Computed values

1. GaInSe₃ (P6₃/mmc, no. 194): DFT-PBE density 5.413 g/cm³, mean distance to the nearest neighbour 2.627 Å, lattice constant a 4.255 Å, lattice constant c 16.49 Å, mean distance from the Se site to its first shell of neighbours 2.710 Å
2. In5AlSb6 (Cm): MACE-MPA-0 (machine-learned potential) formation energy -0.1 eV per atom
3. Ga₂GeTe₄ (I-4m2, no. 119): DFT (LDA) formation energy -0.1 eV per atom
4. CdGeMgO₆Sn (R3, no. 146), +1% strain applied along the [1-100] axis: RPBE electron effective mass 0.24 electron masses
5. AlAs₂Ga₂P (Cm, no. 8): PET-OMAD-S (machine-learned potential) formation energy -0.4 eV per atom
6. Sn2Ge3Si3 (Cm): rSCAN (remark: doubtful: it includes the strain energy of another functional's geometry) formation energy 0.1 eV per atom
7. I₃P (R-3, no. 148): rev-vdW-DF2 (remark: doubtful) electron effective mass 0.71 electron masses
8. B₂W (P6/mmm, no. 191), fixed MgB₂ cell: BLYP density of states within about 0.2 eV of the Fermi level 0.576 states/eV per atom
9. Al4C2Ge (R3m): PET-MAD-S 1.6 (machine-learned potential) elastic constant C11 191.3 GPa, elastic constant C12 71.86 GPa, elastic constant C13 60.00 GPa, elastic constant C33 168.1 GPa, elastic constant C44 -10.17 GPa
10. In2BiSbSe3Te3, sheet: DFT (r2SCAN) (remark: doubtful) electron affinity 5.1 eV
11. AlCZr₂ MAX phase (P6₃/mmc, no. 194), (0001) in-plane biaxial strain of -2%: DFT (r2SCAN) lattice constant a 3.252 Å, lattice constant c 14.75 Å, density 5.442 g/cm³, mean distance to the nearest neighbour 2.468 Å, shortest distance from Zr to its first shell of neighbours 2.273 Å, longest distance from Zr to its first shell of neighbours 2.273 Å; vs measured: unstrained AlCZr2 (P63/mmc): a = 3.323, c = 14.57 Å (powder XRD), density = 5.3 g/cm³ (theoretical density from lattice parameters)
12. LiNbO₃ (R3m, no. 160): PBEsol+SOC calculated smallest direct gap 3.602 eV; vs measured: LiNbO3 (R3c): smallest direct gap = 4.0 eV (single crystal, 298 K, direct transition)
13. AlCoRu (I4mm, no. 107): PET-OMat-S (machine-learned potential) elastic constant C44 144.3 GPa, Poisson's ratio (Hill average) 0.281, longitudinal speed of sound in a polycrystal 6.114 km/s, transverse speed of sound in a polycrystal 3.371 km/s, elastic Debye temperature 478.1 K
14. TiTaWAl9 (Fmm2): DFT (r2SCAN) density of states within about 0.4 eV of the Fermi level 0.218 states/eV per atom
15. As₃Ga₂In (P3m1, no. 156), (10-10) in-plane biaxial strain of +0.8%: DFT-PBEsol (remark: without LO-TO splitting) highest zone-center phonon 250 cm⁻¹
16. MoSe₂, freestanding sheet, +2% in-plane biaxial strain: DFT (r2SCAN) electron affinity 4.3 eV